Computed values

Task: estimate the LDA result for the (110) facet of MnNiZn₂ (P4/mmm) (7.4 Å film).
Answer: vacuum work function 4.75 eV

Q: What does PBE give for the Ga_Ge defect in ordered TiSi₀.₇₅Ge₀.₂₅ (Fmmm) (1 in 4)?
A: The substitutional energy is -0.03 eV.

Q: What does PBE+D3 give for the (112̄0) facet of ordered ZnSe₀.₅Te₀.₅ (P3m1) (6.2 Å film)?
A: The electron affinity χ is 3.43 eV.

Q: What does r²SCAN give for Cd substituting for Al (6-fold site) in delta-Pd2Al3 (P-3m1) (1 in 18)?
A: The unit cell dimension a is 4.237 angstrom, the c is 5.189 angstrom, the average distance from the dopant site to its 6 nearest neighbors is 2.671 angstrom and the change in average atomic volume is 1.600 %.

Task: estimate the LDA result for Na₂TaNbO₆ (R3) (remark: doubtful).
Answer: orientationally averaged effective hole mass (harmonic average) 2.529 m_0

Q: What does PBEsol give for the (110) facet of PdNiSi₂ (Pmc2₁) (8.8 Å film)?
A: The vacuum work function is 4.75 eV.

Task: estimate the PBEsol+U result for TiRuO4 (Cmmm).
Answer: density of states within about 0.2 eV of the Fermi energy 0.562 states/eV per atom, spin polarisation of the electronic states near the Fermi level -35.26 % and largest atomic spin magnetic moment 0.803 μB

Task: estimate the MACE-MPA-0+D3(BJ) (machine-learned potential) result for W₃MoS₄Se₄ (Pm).
Answer: volume per atom 19.1 Å3/atom

Task: estimate the LDA result for β-indium(II) selenide (P6₃/mmc).
Answer: theoretical Eg^dir 0.214 eV
Experiment gives it a band gap of 1.34 eV (as the energy of the lowest free exciton, at 17 K, by optical absorption, on a single crystal).

Task: estimate the r²SCAN+rVV10 result for SnWS₃Se (P3m1) (under -1% of biaxial strain in the (0001) plane).
Answer: theoretical occupied-unoccupied gap 0.036 eV

Task: estimate the r²SCAN result for the (112̄0) facet of InGaMgO₄ (R3m) (8.4 Å film).
Answer: surface energy 1.36 J/m²

Task: estimate the LDA result for a sheet of 1T'-TaTe2 (C2/m) (1 layer) (remark: doubtful).
Answer: density of states within about 0.2 eV of the Fermi energy 0.520 states/eV per atom

Task: estimate the LDA result for Pb4Se3S (Pm-3m).
Answer: volume per atom 26.4 Å3/atom

Task: estimate the PET-OMat-S (machine-learned potential) result for CsRbMg₂Br₃I₃ (P6̄m2).
Answer: highest Gamma-point phonon wavenumber of the calculated cell 286.2 1/cm

Task: estimate the rev-vdW-DF2 result for a sheet of ordered Sn₀.₅Ge₀.₅Se (P2₁/m) (4 layers).
Answer: theoretical Eg^dir 0.881 eV

Q: What does PBEsol give for a (11-20) film of AuCd (about 8 Å thick) (remark: doubtful)?
A: The density of states within about 0.2 eV of the Fermi energy is 0.453 states/eV per atom.